When a neutral S monovacancy (VS) (site 4 of 5) in ordered Hg₀.₆Zn₀.₄S (space group Cm) (30 atoms per supercell) is calculated with HSE12s, the calculated max. energy gap near EF is 1.365 eV and the calculated HOMO-LUMO energy gap ΔEHL is 1.365 eV. When 2H-BaNiO3 (space group P63/mmc) is calculated with HSE, the calculated max. energy gap near EF is 3.138 eV and the calculated HOMO-LUMO energy gap ΔEHL is 3.138 eV. When ordered K₁.₅Na₀.₅CuAs (space group Pm) is calculated with SCAN0, the calculated max. energy gap near EF is 2.544 eV and the calculated HOMO-LUMO energy gap ΔEHL is 2.544 eV. We ran SOGGA11-X on SbSe (space group P3̄m1) (remark: doubtful) and found that its calculated max. energy gap near EF is 0.529 eV and its calculated HOMO-LUMO energy gap ΔEHL is 0.529 eV. Experiment gives undoped Li2O (Fm-3m) a band gap of 8.0 eV. When Fe incorporated on the Li sublattice (FeLi) (3-fold site) in Li₂O (space group Pnma) (on 1 of 16 sublattice sites) is calculated with HSE (remark: doubtful), the calculated max. energy gap near EF is 2.792 eV. In the lab, undoped LaVO4 (monoclinic monazite, P21/c) shows a band gap of 3.4 eV (powder, 300 K, diffuse reflectance). When P incorporated on the O sublattice (P_O) (site 2 of 4) in monazite-type LaVO₄ (on 1 of 16 sublattice sites) is calculated with r²SCAN (remark: doubtful), the calculated max. energy gap near EF is 1.344 eV. When a neutral Zn-on-Mg antisite in MgCd2ZnSe4 (space group Pm) (32-atom cell) is calculated with r²SCAN+D3(BJ), the calculated max. energy gap near EF is 1.565 eV and the calculated HOMO-LUMO energy gap ΔEHL is 1.565 eV. When neutral antisite Zr on the Bi sublattice (ZrBi) (site 2 of 2) in CaBi₂ZrO₆ (space group R3) (30 atoms per supercell) is calculated with B1WC, the calculated max. energy gap near EF is 1.757 eV, the calculated HOMO-LUMO energy gap ΔEHL is 1.757 eV and the cell spin magnetic moment is 1 μ_B. When Ga substituting for Ge (site 4 of 6) in Ge8SSe7 (space group Pm) (6.25% Ga) is calculated with r²SCAN, the calculated max. energy gap near EF is 0.863 eV and the calculated HOMO-LUMO energy gap ΔEHL is 0.000 eV. When PNO (space group Cc) is calculated with GGA-PBEsol, the calculated max. energy gap near EF is 5.020 eV and the calculated HOMO-LUMO energy gap ΔEHL is 5.020 eV. We ran HSE on Sc₄GaAl₂N₇ (space group Cm) and found that its calculated max. energy gap near EF is 1.862 eV and its calculated HOMO-LUMO energy gap ΔEHL is 1.862 eV. We ran r²SCAN on Li₃Tl₁₂S₂F₁₃ (space group P1) (dopants on mutually distant sites) and found that its calculated max. energy gap near EF is 2.623 eV and its calculated HOMO-LUMO energy gap ΔEHL is 2.623 eV. When Cl incorporated on the O sublattice (ClO) (site 2 of 4) in Ti₃SnO₈ (space group P2) (on 1 of 32 sublattice sites) is calculated with GFN1-xTB (tight binding), the calculated max. energy gap near EF is 1.290 eV and the calculated HOMO-LUMO energy gap ΔEHL is 0.000 eV. In experiments on GaP0.75As0.25 (alloy, F-43m), the band gap is 2.12 eV (300 K, indirect, single-crystal epitaxial film, optical measurement). When Ge substituting for As in Ga4P3As (space group Cmc21) (1 in 4) is calculated with HSE, the calculated max. energy gap near EF is 1.519 eV and the calculated HOMO-LUMO energy gap ΔEHL is 0.000 eV. When ordered In₀.₅Al₂.₅N₂As (space group R3) is calculated with HSE, the calculated max. energy gap near EF is 1.395 eV and the calculated HOMO-LUMO energy gap ΔEHL is 1.395 eV. When vanadium incorporated on the Ti sublattice in Ag₄TiSe₄ (space group I4̄2m) (on 1 of 4 sublattice sites) is calculated with GW (G0W0 from r²SCAN), the calculated max. energy gap near EF is 0.667 eV and the calculated HOMO-LUMO energy gap ΔEHL is 0.667 eV.